* Cu2HgSiS4 [I-42m]: PBEsol volume per atom 18.8 Å³ per atom
* Sr2Ga3 [Cmcm]: r2SCAN volume per atom 27.9 Å³ per atom
* BaZrO3 [I4/mcm]: SevenNet-0+D3(BJ) (machine-learned potential) volume per atom 15.1 Å³ per atom [experiment: BaZrO3 (Pm-3m): volume 14.73 Å³/atom (diffraction)]
* Sr2AgAl [P2_1/m]: r2SCAN volume per atom 32.9 Å³ per atom
* Hf4Pt2NiPdGe4 [Cm]: r2SCAN volume per atom 18.4 Å³ per atom
* AgAu3Cd2O8 [P-1]: r2SCAN volume per atom 12.7 Å³ per atom
* W3Ni2Al3 [P-62m]: EAM (force field) volume per atom 15.8 Å³ per atom
* SrMgAg2Zn [C2]: PBEsol volume per atom 22.3 Å³ per atom
* Pt12CoNi2 [I4/m]: r2SCAN volume per atom 14.6 Å³ per atom
* Ge3SSeTe [Cm]: PET-OMat-S (machine-learned potential) volume per atom 24.7 Å³ per atom
* RbLi2AsCl6 [R-3]: r2SCAN volume per atom 27.4 Å³ per atom
* CdZn4STe4 [Cm]: Stillinger-Weber (force field) volume per atom 27.4 Å³ per atom
* Ag2AuIn [Imm2]: r2SCAN volume per atom 18.4 Å³ per atom
* Zn8SeTe7 [Pmm2]: PBEsol volume per atom 27.2 Å³ per atom
* 2H-SnS2 [P-3m1]: rev-vdW-DF2 volume per atom 23.0 Å³ per atom
* Hf3CoGa3 [C2/m]: PET-OMat-S (machine-learned potential) volume per atom 17.5 Å³ per atom
* InGa2AsSb2 [Cm]: r2SCAN volume per atom 28.7 Å³ per atom
* ordered Bi2Te0.5Se2.5 [Cm]: GFN1-xTB (tight binding) volume per atom 26.5 Å³ per atom
* Cu2ZnGeSe4 [C2]: PBEsol volume per atom 21.5 Å³ per atom [experiment: Cu2ZnGeSe4 (I-42m): volume 21.73 Å³/atom (diffraction)]
* Mg6AgAl [I4/mmm]: PBEsol volume per atom 20.5 Å³ per atom
* MnTe4 [P4/mcc]: PBEsol (remark: not the ground state) volume per atom 27.1 Å³ per atom
* 1T-NbS2: r²SCAN+D3(BJ) volume per atom 19.3 Å³ per atom
* Zr8Zn4InGa3 [Immm]: MACE-MPA-0 (machine-learned potential) volume per atom 19.1 Å³ per atom
* RhCu4Zn5 [P4/mmm]: PBEsol volume per atom 12.5 Å³ per atom